| crystal | symmetry | system | observed | functional | remark | result |
|---|---|---|---|---|---|---|
| monoclinic Cl1 Cu1 I2 | P21/m | - | - | DFT-LDA | - | conduction-band effective mass 2.29 m_e |
| LaRhSn2 | C2/m | Sr substituting for La (14-fold site), 1 in 8 | - | DFT (PBEsol) | - | substitution energy E_sub 0.60 eV |
| In2Au2Sn | P-3m1 | (10-11) surface, 10.1 Å film | - | r2SCAN meta-GGA | - | calculated band gap 0.00 eV |
| orthorhombic ordered InP0.125As0.875 | Pmm2 | Se-for-As substitution (site 5 of 5), substitution level 1/14 | - | MS-B86bl | - | calculated energy gap between occupied and unoccupied states 0.000 eV |
| Ga2Al2BAs5 | Cm | neutral Al vacancy (site 1 of 2), 30-atom cell, from the pure elements | - | DFT-LDA | doubtful: it includes the strain energy of another functional's geometry | formation energy 3.60 eV |
| Ag2Te2O7 | Imma | - | - | r2SCAN meta-GGA | - | average DOS within approximately ±0.4 eV of the Fermi level 0.311 states/eV per atom |
| hexagonal ordered Hf0.5Ti0.5Te | P-62m | - | - | r2SCAN-L | - | average DOS within approximately ±0.4 eV of the Fermi level 0.407 states/eV per atom |
| VNbO4 | Cmm2 | (100) surface, 9.9 Å film | - | r2SCAN meta-GGA | doubtful: it includes the strain energy of another functional's geometry | γ_surf 1.08 J/m2 |
| NiVO4 | C2/m | (001) surface, 18.0 Å film | - | HSE06 hybrid DFT | - | IP 7.68 eV |
| La3Rh7Au2 | C2/m | neutral Rh vacancy (6-fold site), 36-atom cell | - | HSEsol | - | average DOS within approximately ±0.4 eV of the Fermi level 0.510 states/eV per atom |
| tetragonal Mn3 N2 | P4/mmm | - | Mn3 N2 (I4/mmm): ordered moment = 3.4 μB (for Mn, 11 K, neutron powder diffraction) | DFT (PBEsol) | - | average DOS within approximately ±0.4 eV of the Fermi level 0.641 states/eV per atom; largest atomic spin magnetic moment 2.442 μB |
| MgIrP | Pnma | - | - | PET-OMat-S (machine-learned potential) | - | wavenumber of the lowest-lying optical phonon at the Brillouin zone centre (negative if imaginary) 57.00 cm-1 |
| Rh2Ga2Ge | P-3m1 | Pb substituting for Ga, 1 in 12 | - | HSE06 hybrid DFT | - | average DOS within approximately ±0.4 eV of the Fermi level 0.352 states/eV per atom |
| HfGe2Si3N8 | C2/m | Sn substituting for Si (6-fold site), 1 in 6 | - | DFT (PBEsol) | - | substitution energy E_sub 3.11 eV |
| rhombohedral Ge1 Sb2 Te4 | R3m | vanadium-for-Ge substitution, substitution level 1/4 | - | PBEsol+DMFT | - | largest screened d-shell local moment in the paramagnetic phase 3.179 μB; maximum short-time (τ = 0) d-shell moment 3.352 μB |
| tetragonal Li6 S2 Se1 | I4/mmm | (101)-oriented surface, 15.8 Å thick film | - | DFT-LDA | doubtful: it includes the strain energy of another functional's geometry | γ_surf 0.55 J/m2 |
| tetragonal Ag4 Au4 Pd1 | I4/mmm | (001)-oriented surface, 8.0 Å thick film | - | DFT (PBEsol) | - | E_vac − E_F 4.78 eV |
| trigonal Au4 Ca3 In2 Zn2 | P-3m1 | - | - | N12 | - | average DOS within approximately ±0.4 eV of the Fermi level 0.474 states/eV per atom |
| hexagonal ordered Ba0.75Sr0.25 | P-6m2 | (11-20)-oriented surface, 6.4 Å thick film | - | HSE06 hybrid DFT | - | average DOS within approximately ±0.2 eV of the Fermi level 1.465 states/eV per atom |
| monoclinic Mo4 Re1 S9 Te1 | Cm | - | - | HSE06+D3(BJ) | - | volume 17.3 Å3/atom |
| monoclinic Cd2 Pb6 Se1 Te7 | Pm | neutral Cd vacancy defect (next to 6 Te), 32-atom cell, chemical potentials of the pure elements | - | DFT (PBEsol) | doubtful | formation energy 1.45 eV |
| triclinic Cu2 Se2 Si1 Te2 Zn1 | P1 | - | - | rMS-RPBEl | doubtful: it includes the strain energy of another functional's geometry | formation enthalpy -0.21 eV/atom |
| CsMnBr3 | P63/mmc | (10-10) surface, 6.5 Å film | - | HSE06 hybrid DFT | not the ground state | largest atomic spin magnetic moment 4.652 μB |
| monoclinic As1 P1 | P21/m | 2D slab, 1L | - | MS1 | - | IP 5.77 eV |
| Rb2NaRhCl6 | P-3m1 | - | - | HSEsol | - | calculated band gap 3.53 eV |
| orthorhombic Ag3 In1 Mg2 | Cmmm | (010)-oriented surface, 6.9 Å thick film | - | DFT-LDA | - | average DOS within approximately ±0.2 eV of the Fermi level 0.357 states/eV per atom |
| hexagonal Al3 Pt1 Si2 Y3 | P-62m | neutral Y-on-Al antisite defect, 27-site supercell | - | r2SCAN meta-GGA | - | mean outward relaxation of the nearest neighbours around the defect 0.067 angstrom; largest host-atom relaxation distance 0.138 angstrom |
| TiNiAl6 | C2/m | (010) surface, 7.8 Å film | - | DFT-LDA | - | average DOS within approximately ±0.2 eV of the Fermi level 0.664 states/eV per atom |
| Mg2CdZnO4 | I-42m | (100) surface, 11.8 Å film | - | HSE06 hybrid DFT | doubtful: it includes the strain energy of another functional's geometry | γ_surf 2.52 J/m2 |
| tetragonal B2 C2 Sr1 | P4/mbm | (100)-oriented surface, 10.8 Å thick film | - | r2SCAN+D3(BJ)-ATM+SOC | - | IP 4.14 eV |
| monoclinic In1 Li1 O6 Si2 | C2/c | (001)-oriented surface, 5.1 Å thick film | - | vdW-DF-C09 | - | E_vac − E_CBM 4.87 eV |
| cubic Cr1 W1 | Pm-3m | (110)-oriented surface, 8.5 Å thick film | - | r2SCAN meta-GGA | - | average nearest-neighbor distance 2.541 angstrom; film thickness (nucleus to nucleus) 6.302 angstrom; shortest interatomic distance d_min 2.515 angstrom |